TM predicts that BeCdO<sub>2</sub> (I-42d) has a calculated E<sub>g</sub> (direct) of 1.555 eV. DFT-r2SCAN gives BaAlTe<sub>2</sub>F (P4/mmm) a volume of 26 Å3/atom. DFT (LDA) gives Ti<sub>3</sub>Ru<sub>3</sub>C<sub>4</sub> (P3m1) (remark: doubtful: it includes the strain energy of another functional's geometry) a formation energy of 0.0 eV/atom. SevenNet-l3i5 (machine-learned potential) predicts that Ti<sub>2</sub>V<sub>3</sub>N<sub>5</sub> (P-6m2) has a compression modulus of 272 GPa. PET-OMAD-S+D3(BJ) (machine-learned potential) gives Al<sub>3</sub>B<sub>4</sub>P<sub>5</sub>As<sub>2</sub> (Imm2) (-0.75% biaxial strain in the (010) plane) a volume of 15 Å3/atom. DFT-HSE06 predicts that CoPt<sub>4</sub>Fe<sub>3</sub> (I4/mmm) (remark: not the ground state) has a calculated bandgap of 0.0 eV. DFT-PBEsol predicts that InBAsSb (P4/mmm) has a volume of 20 Å3/atom. DFT-r2SCAN predicts that double perovskite Ca<sub>3</sub>WO<sub>6</sub> (+2.4% uniaxial strain along [100], other dimensions held) has an effective mass of electrons of 1.16 m_e. DFT-r2SCAN predicts that VGe<sub>2</sub> (I4/mmm) has an a-axis lattice constant of 3.259 Å, a cell length c of 8.179 Å, a crystallographic density D<sub>x</sub> of 7.502 g/cm^3 and a mean NN distance of 2.638 Å. DFT-HSE06 gives NaAuC2 (P4/mmm) (+1% biaxial strain in the (001) plane) a lattice strain perpendicular to the (001) planes of -0.013 %. DFT-PBEsol predicts that TaRhCoCu (F-43m) has a formation energy of -0.3 eV/atom. DFT-HSE06 gives Ta<sub>3</sub>Mo<sub>5</sub> (R32) a calculated bandgap of 0.0 eV. In experiments on C10H6N2O4 (P-1), the volume is 10.78 Å³/atom (diffraction). r²SCAN+D3(BJ) predicts that C<sub>10</sub>H<sub>6</sub>N<sub>2</sub>O<sub>4</sub> (P-1) has a volume of 10 Å3/atom. SOGGA predicts that LaIr<sub>2</sub>Zn<sub>2</sub> (I4/mmm) has a DOS within ~0.2 eV of E<sub>F</sub> of 0.456 states/eV per atom. DFT-PBEsol gives Co10NiPtAl4 (Imm2) (-3% uniaxial strain along [100]) an a-axis lattice constant of 4.865 Å, a lattice constant b of 8.201 Å, a cell length c of 8.973 Å, a crystallographic density D<sub>x</sub> of 8.822 g/cm^3, a mean NN distance of 2.405 Å and a shortest center-to-vertex distance in the Ni coordination polyhedron of 2.434 Å. GFN1-xTB (tight binding) predicts that hcp Pd has an E − E<sub>bcc</sub> of -5.58 meV atom⁻¹. DFT-PBEsol predicts that γ-MoNi<sub>3</sub> (+0.8% biaxial strain in the (001) plane) has a DOS within ~0.2 eV of E<sub>F</sub> of 0.821 states/eV per atom, a strain energy per atom of 2.023 meV atom⁻¹ and a half-trace of the in-plane stress tensor (compression negative) of 3.499 GPa. DFT-r2SCAN gives CoSnTe (P21/c) a crystallographic density D<sub>x</sub> of 8.239 g/cm^3, a mean NN distance of 2.539 Å, an a-axis lattice constant of 6.546 Å, a lattice constant b of 6.418 Å, a cell length c of 6.608 Å and a conventional unit-cell parameter β of 117.6 degrees. r²SCAN+rVV10 predicts that MnIrO<sub>4</sub> (P2/m) (remark: doubtful) has an a-axis lattice constant of 4.634 Å, a lattice constant b of 2.996 Å, a cell length c of 5.146 Å, a crystallographic density D<sub>x</sub> of 7.773 g/cm^3, a mean NN distance of 1.932 Å and a conventional unit-cell parameter β of 111.5 degrees. LMBJ gives BaNa2GeSSe3 (Cm) (-1% biaxial strain in the (001) plane) a hole effective mass m<sub>h</sub>* harmonically averaged over directions of 1.285 m_e. DFT-r2SCAN gives La<sub>4</sub>SbP<sub>2</sub>S (P2/m) a Debye characteristic temperature from elastic data of 297.7 K. OFR2 gives U<sub>2</sub>Co<sub>3</sub>Si (P6<sub>3</sub>/mmc) a DOS within ~0.4 eV of E<sub>F</sub> of 1.488 states/eV per atom, a spin polarisation near the Fermi level of 6.05 % and a largest local spin magnetic moment μ<sub>spin</sub> of 0.234 Bohr magnetons. DFT-PBEsol gives SrFe2Ga5 (Immm) a lowest zone-centre optic mode frequency (negative when imaginary) of 61.32 cm^-1. DFT-HSE06 gives Au<sub>2</sub>ZnSiSe<sub>4</sub> (Pmn2<sub>1</sub>) a calculated E<sub>g</sub> (direct) of 1.899 eV. PET-MAD-S 1.6+D3(BJ) (machine-learned potential) predicts that IrSF (P3m1) (remark: without LO-TO splitting) has a top zone-centre optical mode of 437 cm^-1. SevenNet-l3i5 (machine-learned potential) gives FeBiO<sub>4</sub> (I4<sub>1</sub>/a) (at 6 GPa) (remark: doubtful: this method may have relaxed the cell to another structure than the given one) a volume of 11 Å3/atom. DFT-PBEsol gives CaBi2ZrO6 (P-6m2) a hole effective mass m<sub>h</sub>* harmonically averaged over directions of 1.265 m_e. DFT-HSE06 gives wurtzite HgTe (remark: doubtful: it includes the strain energy of another functional's geometry) a relative energy vs. the P63/mmc polymorph of -170.4 meV atom⁻¹. DFT (LDA) predicts that ScOs<sub>2</sub> (Fd-3m) (on the lattice of NpOs2) has a DOS within ~0.2 eV of E<sub>F</sub> of 1.018 states/eV per atom, a Hill shear modulus of 40.15 GPa, a Young's modulus (Voigt–Reuss–Hill average) of 113.2 GPa, a single-crystal elastic constant C11 of 228.6 GPa, a single-crystal elastic constant C12 of 200.3 GPa and a single-crystal elastic constant C44 of 78.05 GPa. DFT-r2SCAN predicts that Hf4Ru3Co (Pmmm) (-0.5% biaxial strain in the (001) plane) has a DOS within ~0.2 eV of E<sub>F</sub> of 0.358 states/eV per atom, a spin polarisation near the Fermi level of 43.73 % and a largest local spin magnetic moment μ<sub>spin</sub> of 1.542 Bohr magnetons. When Ni3Sn (P63/mmc) is measured, the volume is 12.89 Å³/atom (diffraction). DFT-r2SCAN predicts that D019 Ni<sub>3</sub>Sn has a volume of 13 Å3/atom. HSE06+D3(BJ) predicts that Ag<sub>2</sub>ZrCl<sub>6</sub> (R-3) has a formation energy of -1.4 eV/atom.